{"compound": "Ca4CdTe5", "space_group": "I4/mmm", "method": "PET-OMAD-S (machine-learned potential)", "average volume per atom [Å³/atom]": 30}
{"compound": "BaAuIn3", "space_group": "I4mm", "method": "r2SCAN", "average volume per atom [Å³/atom]": 28}
{"compound": "thortveitite (Sc2Si2O7)", "space_group": "C2/m", "system": "+1% uniaxial strain along [001]", "experiment": "unstrained Sc2Si2O7 (C2/m): volume 11.47 Å³/atom (diffraction)", "method": "MACE-MPA-0+D3(BJ) (machine-learned potential)", "average volume per atom [Å³/atom]": 12}
{"compound": "La3ZnGa2", "space_group": "P4/mmm", "method": "PET-MAD-S 1.6 (machine-learned potential)", "average volume per atom [Å³/atom]": 27}
{"compound": "fluorite-type NiSi2", "experiment": "volume 13.17 Å³/atom (diffraction)", "method": "r2SCAN", "average volume per atom [Å³/atom]": 13}
{"compound": "HfMoGe2", "space_group": "R-3m", "method": "PET-MAD-S 1.6 (machine-learned potential)", "average volume per atom [Å³/atom]": 18}
{"compound": "In2AlN3", "space_group": "P-3m1", "system": "-0.8% biaxial strain in the (0001) plane", "method": "PBEsol", "average volume per atom [Å³/atom]": 11}
{"compound": "Mg2PtO4", "space_group": "Pbam", "method": "optB86b-vdW", "average volume per atom [Å³/atom]": 10}
{"compound": "GaBr2I", "space_group": "P6_3/mmc", "system": "(11-20) plane strained biaxially by -1%", "method": "PBEsol", "average volume per atom [Å³/atom]": 39}
{"compound": "YCu3Al2", "space_group": "Cmmm", "method": "PBEsol", "average volume per atom [Å³/atom]": 15}
{"compound": "Sr3Al2As3P", "space_group": "C2", "method": "BEEF-vdW", "average volume per atom [Å³/atom]": 27}
{"compound": "LuSF", "space_group": "Cmcm", "experiment": "LuSF (R-3m): volume 18.72 Å³/atom (diffraction)", "method": "PET-MAD-S 1.6 (machine-learned potential)", "average volume per atom [Å³/atom]": 16}
{"compound": "InGa2P2Sb", "space_group": "Imm2", "system": "-1.5% uniaxial strain along [010]", "method": "HSE06", "average volume per atom [Å³/atom]": 25}
{"compound": "TaNbMo2", "space_group": "P4/mmm", "method": "rSCAN", "average volume per atom [Å³/atom]": 17}
{"compound": "InGa3AsSb3", "space_group": "Cm", "system": "under an applied pressure of 1.5 GPa", "method": "r2SCAN+SOC", "average volume per atom [Å³/atom]": 23}
{"compound": "ScIn2AlN4", "space_group": "R3m", "method": "PET-MAD-S 1.6+D3(BJ) (machine-learned potential)", "average volume per atom [Å³/atom]": 11}
{"compound": "Au2HgSnTeSe3", "space_group": "Cm", "method": "PBEsol", "average volume per atom [Å³/atom]": 28}
{"compound": "AuInAg2", "space_group": "P4mm", "method": "r2SCAN", "average volume per atom [Å³/atom]": 19}
{"compound": "Ta2VB4", "space_group": "Immm", "method": "r2SCAN", "average volume per atom [Å³/atom]": 10}
{"compound": "SnSi7", "space_group": "I-42m", "system": "(001) plane strained biaxially by -1%", "method": "GFN1-xTB (tight binding)", "average volume per atom [Å³/atom]": 23}
{"compound": "TiMoInC", "space_group": "P6_3mc", "method": "WC", "average volume per atom [Å³/atom]": 14}
{"compound": "TiNbMoGa", "space_group": "Cmm2", "method": "HSE06", "average volume per atom [Å³/atom]": 16}
{"compound": "MnP-type NiSi", "space_group": "Pnma", "system": "(001) plane strained biaxially by +4.5%", "experiment": "unstrained NiSi (Pnma): volume 12.10 Å³/atom (diffraction)", "method": "optB86b-vdW", "average volume per atom [Å³/atom]": 13}
{"compound": "CuTlGeS4", "space_group": "I-4", "method": "r2SCAN", "average volume per atom [Å³/atom]": 23}